Crystal	Symmetry	Case	expt.	Theory	Remark	Result
InAl2P2As	P3m1	-	-	rSCAN	-	orientationally averaged effective hole mass (harmonic average) 0.264 m0
AuAl3	P63/mmc, #194	-	-	MS2	-	D(E) averaged from about 0.2 eV below to about 0.2 eV above EF 0.441 states/eV per atom
Mg2TiSnO6	R3, #146	-	-	LDA+U	-	orientationally averaged effective hole mass (harmonic average) 1.775 m0; enthalpy of mixing ΔH_mix from the R-3 end members MgTiO3 and MgSnO3 23.98 meV per atom
D022 TiAl3	I4/mmm	-	-	EAM (force field)	doubtful: it relaxed to a cell whose proportions differ from the given one's by over 8%	V/N 17.1 Å³/atom
ZnSe	-	-0.75% (001) biaxial strain	unstrained ZnSe (F-43m): volume = 22.76 Å³/atom (diffraction)	AM05	-	V/N 23.0 Å³/atom
ordered CdSe0.25Te0.75	P-4m2, #115	-	-	PBEsol0	-	calculated VBM–CBM gap 1.89 eV
zinc-blende GaAs	F-43m	-	volume = 22.59 Å³/atom (diffraction)	r2SCAN+rVV10	-	V/N 22.5 Å³/atom
GaAlP2	I-42d	-	-	LDA	doubtful: it includes the strain energy of another functional's geometry	ΔHf -0.50 eV atom⁻¹
KScTe2	R-3m	-	-	LDA	-	effective mass of electrons 0.53 m0
rocksalt ZnO	-	under an applied pressure of 12 GPa	ZnO (P63mc) at ambient pressure: longitudinal speed of sound = 6.4 km/s (300 K); ZnO (hexagonal, P63mc) at ambient pressure: Poisson's ratio = 0.358 (polycrystal, 293 K); ZnO (wurtzite, P63mc) at ambient pressure: transverse speed of sound = 2945 m/s; ZnO (zincite, P63mc) at ambient pressure: Debye temperature = 410 K (from elastic constants)	PBEsol	-	ν_VRH 0.345; longitudinal sound speed in the polycrystalline material 6.973 km/s; isotropic aggregate VS 3.392 km/s; elastic Debye temperature θD 541.0 K
CsN2	I4/mmm, #139	using the CsO2 cell parameters	-	PBEsol	-	calculated VBM–CBM gap 0.00 eV
vacancy-ordered double perovskite Cs2SnCl6	Fm-3m, #225	-1% (001) biaxial strain	-	PBEsol	doubtful	orientationally averaged effective hole mass (harmonic average) 1.572 m0
MoV2	Fd-3m, #227	-	-	PBEsol	-	wavenumber of the lowest-lying optical phonon at the Brillouin zone centre (negative if imaginary) 185.8 cm⁻¹; electron-phonon mass enhancement parameter λ 0.366; average distance an electron travels between collisions at 300 K 6.574 nm
InP	-	ε_biax = +2% in the (110) plane, all other strains zero	unstrained InP (zincblende, F-43m): band gap = 1.34 eV (300 K, direct)	PBEsol	-	calculated VBM–CBM gap 0.26 eV
ordered ScAs0.75P0.25	Pm-3m, #221	-	-	LDA	-	ΔHf -1.53 eV atom⁻¹
NbFeAs	F-43m, #216	-	-	LDA	-	V/N 14.6 Å³/atom